compound; symmetry; method; Debye temperature derived from elastic moduli [K]; expt.
monoclinic Cd4ZnSe5; Cm; PET-OMAD-S (machine-learned potential); 194.2; -
rhombohedral MgAg; R-3m; GGA-PBEsol; 240.8; -
tetragonal CaPbB4C4; I422; GGA-PBEsol; 575.8; -
orthorhombic HfScW2V2; Imm2; PET-MAD-S 1.6 (machine-learned potential); 307.1; -
rhombohedral Ta2BP; R-3m; GGA-PBEsol; 455.1; -
monoclinic Cs2NbSbW2O12; C2/m; PET-MAD-S 1.6+D3(BJ) (machine-learned potential); 488.0; -
monoclinic Al3GaP4; Pm; PET-MAD-S 1.6 (machine-learned potential); 504.2; -
cubic K2MgZnF6; Fm-3m; SevenNet-l3i5 (machine-learned potential); 457.7; -
orthorhombic In2Ga2P3As; Cmm2; r²SCAN; 342.1; -
GaAlN2; Pmn21; PET-OMAD-S (machine-learned potential); 708.1; -
hexagonal TaMoC2; P-6m2; GGA-PBEsol; 606.4; -
trigonal K3NaTe2O6; P-3; MACE-MPA-0 (machine-learned potential); 247.2; -
monoclinic Zr2GeSi3N8; Pm; MACE-MPA-0 (machine-learned potential); 514.1; -
monoclinic Al5GaN6; C2/m; PET-OMAD-S (machine-learned potential); 1043; -
Ni3Ag; Pm-3m; GGA-PBEsol; 413.2; -
rhombohedral InAlS3; R32; DFT-LDA; 380.1; -
cubic Zn3HgTe4; P-43m; RPBE; 176.6; -
B2 AlCo; Pm-3m; GGA-PBEsol; 636.5; Debye temperature = 630 K (calorimetric, adiabatic low-temperature calorimetry)
CuAu-ordered InGaP2; P-4m2; GGA-PBEsol; 350.5; -
orthorhombic ZrSnSiGeO8; Pmmm; rigid-ion Morse (force field); 682.5; -
tetragonal KAgIn2Se4; I-4; GGA-PBE; 116.2; -
monoclinic In2AlBP4; Cm; GGA-PBEsol; 391.3; -
In2Ga4P3As3; P1; r²SCAN; 345.7; -
tetragonal B2AsN; P-4m2; PET-OMAD-S+D3(BJ) (machine-learned potential); 834.8; -